DFT results

compound & space group & case & theory & remark & result & experimental value \\
\hline
LuYO$_3$ & Pnma & - & GGA-PBEsol & - & volume 13.3 Å³/atom & - \\
Al$_2$InScO$_6$ & Cm & - & r²SCAN+D3(BJ) & - & theoretical band gap 4.01 eV & - \\
TaSnS4 & P-6m2 & - & rev-vdW-DF2 & - & lowest optical phonon at the zone centre (negative if imaginary) -35.76 cm⁻¹ & - \\
HgMg$_2$S$_2$Te & Imm2 & on the lattice of Cd2HgS2Te & HSE & - & theoretical band gap 1.59 eV & - \\
BiCuCs$_2$Cl$_6$ & I4/mmm & on the lattice of Cs2CuAuCl6 & GAM & - & bulk modulus 25 GPa & - \\
NiRuTi$_2$P$_2$ & I$\bar{4}$2d & - & GGA-PBEsol & - & formation energy -0.87 eV/atom & - \\
HfSiC2 & Pmm2 & - & r²SCAN+rVV10 & - & volume 12.4 Å³/atom & - \\
M-type lutetium tantalate & - & +2% biaxial strain in the (100) plane, other dimensions held & HSE & - & theoretical band gap 5.70 eV & - \\
Fe$_2$TeS$_6$ & P4$_2$/mnm & at 20 GPa & AM05 & - & density of states within about 0.4 eV of the Fermi level 0.649 states/eV per atom; spin polarisation near the Fermi level -10.73 %; largest spin moment on one atom 0.911 μB & - \\
AlAg$_6$Li & P4/mmm & - & GGA-PBEsol & doubtful & density of states within about 0.2 eV of the Fermi level 0.239 states/eV per atom & - \\
ScU3Cu8Si8 & I4mm & +4.5% biaxial strain in the (001) plane & BEEF-vdW & - & density of states within about 0.4 eV of the Fermi level 0.928 states/eV per atom; spin polarisation near the Fermi level 60.63 %; largest spin moment on one atom 2.166 μB & - \\
HfSc$_2$Ba$_3$O$_9$ & P$\bar{3}$m1 & - & vdW-DF-cx & - & volume 14.5 Å³/atom & - \\
AlNi$_4$Ca$_4$ & C2/m & - & MACE-MPA-0 (machine-learned potential) & without LO-TO splitting & highest zone-center phonon frequency 295 cm-1 & - \\
Ga$_2$Zr$_3$ & P4/mbm & - & vdW-DF3-opt2 & doubtful: it includes the strain energy of another functional's geometry & formation energy -0.57 eV/atom & - \\
TiSn2O6 & P-31m & P-31m order with 33% unlike pairs & r²SCAN & doubtful: a label or description may not fit the structure that was computed & energy relative to the P-31m order with 67% unlike pairs -67.01 meV/atom & - \\
Mn4NiAl5 & P4/mmm & - & HLE17 & - & net magnetic moment 1.23 μB/atom & Ni0.2Mn0.8Al (alloy, Pm-3m): saturation moment per atom 0.62 μB (4 K, vibrating sample magnetometry) \\
VTi$_2$Si$_3$ & Amm2 & -0.5% biaxial strain in the (010) plane & GGA-PBEsol & - & volume 13.6 Å³/atom & - \\
PdHf$_2$As$_4$ & P$\bar{4}$m2 & - & PET-OMAD-S (machine-learned potential) & - & volume 18.3 Å³/atom & - \\
MnTlBr$_3$ & Pm$\bar{3}$m & on the lattice of TlMnCl3 & r²SCAN & - & theoretical band gap 2.79 eV & - \\
CCl3F3Si & C2/m & - & rVV10 & - & mean electron effective mass 1.98 m_e & - \\
Al$_4$CuNi$_2$ & C2/m & - & r²SCAN & - & bulk modulus 115 GPa & - \\
Zn$_3$Mg$_3$S$_4$Te$_2$ & P3m1 & - & AM05 & - & hole mass (harmonic mean over directions) 0.386 m_e & - \\
TaIr2Co & Amm2 & - & GGA-PBEsol & without LO-TO splitting & highest zone-center phonon frequency 247 cm-1 & - \\
Cu$_8$Ge & I4/mmm & at 10 GPa & r²SCAN & - & lattice constant a 7.472 Å; lattice constant c 3.615 Å; density 9.559 g/cm³; mean distance to the nearest neighbour 2.476 Å; shortest distance from Ge to its first shell of neighbours 2.505 Å; longest distance from Ge to its first shell of neighbours 2.533 Å & - \\
NiCoFeV & Pmmm & - & GGA-PBEsol & doubtful & bulk modulus 235 GPa & - \\
CoNb$_2$ & P$\bar{3}$m1 & on the lattice of Nb2Ru & r²SCAN & - & density of states within about 0.2 eV of the Fermi level 0.784 states/eV per atom; spin polarisation near the Fermi level 24.05 %; largest spin moment on one atom 1.654 μB & - \\
Hg$_2$Zn$_2$SSe$_3$ & P3m1 & - & r²SCAN & doubtful: the gap is so narrow that the bands may be inverted & mean electron effective mass 0.05 m_e & - \\
Rb$_2$SeBr$_6$ & Fm$\bar{3}$m & on the lattice of Rb2SeCl6 & LDA & doubtful & hole mass (harmonic mean over directions) 0.859 m_e & - \\
Mg2V2O7 & P-1 & +3% biaxial strain in the (001) plane & PET-OMAD-S (machine-learned potential) & - & energy relative to the unstrained cell 9.646 meV/atom; mean in-plane stress, positive in tension 3.740 GPa & - \\
C7H8N4Te & P21 & - & r²SCAN+D3(BJ) & doubtful & hole mass (harmonic mean over directions) 4.707 m_e & - \\
In$_2$B$_2$PSb$_3$ & R3m & - & PET-OMAD-S (machine-learned potential) & - & formation energy 0.29 eV/atom & - \\
Li2MgBeN2 & R3m & - & GGA-PBEsol & - & volume 8.6 Å³/atom & - \\